First-principles data

InGa₂BP₄ [P4̄2m] / r2SCAN / ΔHf -0.3 eV atom⁻¹
GaVO₄ [Cmcm], uniaxial strain ε = +0.75% along [100] / PET-OMat-S+D3(BJ) (machine-learned potential) / ΔE vs. the undeformed cell 0.384 meV per atom / tension-positive uniaxial stress 1.394 GPa
Hf₃O [R32] / r2SCAN / density of states N(E) averaged over approximately EF ± 0.4 eV 0.448 states/eV per atom
Ba₄Ga₆O₁₂S [I4̄3m] / AM05 / atomic volume 20 Å^3/atom
ZrPdNiAl [P6̄m2] / PET-OMat-S (machine-learned potential) / second-order elastic constant C44 48.91 GPa / ν (Hill average) 0.334 / polycrystalline longitudinal sound velocity 5.467 km s⁻¹ / vt (polycrystal) 2.728 km s⁻¹ / Debye temperature ΘD from the average sound velocity 361.2 K
Rb2NaP [P63/mmc] / PBEsol / calculated E_gap 0.3 eV
Nb4P5 [I4/m], +1% biaxial strain in the (001) plane / PBEsol / atomic volume 17 Å^3/atom
Hf₃Au₅ [P4/mmm] / SevenNet-0 (machine-learned potential) (remark: without LO-TO splitting) / highest-frequency Γ mode without LO–TO splitting 128 1/cm
Mg4Mn3S6Se [R3m] / HSE06 / net magnetic moment μ 1.1 Bohr magnetons per atom
hexagonal SrNiO₃ [P6₃/mmc] / evGW@r2SCAN / calculated lowest direct bandgap 4.190 eV / median optical transition energy 6.424 eV
PtSSe [P3m1], uniaxial strain ε = -1% along [112̄0] / r2SCAN+D3(BJ) / length of lattice vector a 3.634 Å / lattice parameter c 20.93 Å / mass density 8.549 g/cm^3 / nearest-neighbor distance averaged over all atoms 2.440 Å / minimum distance from S to its nearest neighbors 2.401 Å / distance from sulfur to the furthest atom in its first coordination sphere 2.420 Å
AgCd₂AlSe₄ [I4̄2m] / MS2 / electron band mass 0.13 m_e
ZrMn2Pd9 [P4/mmm], -1.2% uniaxial strain along [100] / PBEsol / net magnetic moment μ 0.7 Bohr magnetons per atom
Ti₂Ni₅ [R3̄m] / EAM (force field) / incompressibility 106 GPa
TiVS₂ [P312] / SCAN (remark: doubtful: it includes the strain energy of another functional's geometry) / energy difference ΔE with respect to the P3̄1m ordered configuration -3.264 meV per atom
HfZrSi₂O₈ [Pm], using the HfZrTi₂O₈ cell parameters / HSE06 / calculated E_gap 5.1 eV
LiBiO₂ [P2₁/m] / HSE06+D3(BJ) / calculated E_gap 3.3 eV
δ-GaSe [P6₃mc] / r2SCAN+D3(BJ) / length of lattice vector a 3.754 Å / lattice parameter c 32.08 Å / mass density 5.044 g/cm^3 / nearest-neighbor distance averaged over all atoms 2.444 Å / minimum distance from Se to its nearest neighbors 2.456 Å / distance from selenium to the furthest atom in its first coordination sphere 2.457 Å; vs experiment: a = 3.755, c = 31.99 Å (4-layer polytype, crystal structure determination); GaSe (hexagonal): density = 5.03 g/cm³ (300 K)
CaPt2AlGa [P4/nmm], on the lattice of CaPt2AlSi / MS-B86bl / density of states N(E) averaged over approximately EF ± 0.2 eV 0.462 states/eV per atom
Sr₂MnBr₆ [R3̄], using the Ca₂MnBr₆ cell parameters / HLE17 / largest atomic spin magnetic moment 4.583 Bohr magnetons
Ti₂Co₂Ag [P4/mbm] / vdW-DF3-opt2 / atomic volume 14 Å^3/atom
CsTaAs₂O₈ [C2/m] / HSE06 / minimum distance from As to its nearest neighbors 1.631 Å / distance from arsenic to the furthest atom in its first coordination sphere 1.705 Å
Mg₃Zn₅S₈ [R3m] / HSE06 / calculated E_gap 3.6 eV
Ti₃Fe₄Sn [P4/mmm], using the Ti₃Fe₄Ga cell parameters / WC / density of states N(E) averaged over approximately EF ± 0.2 eV 0.377 states/eV per atom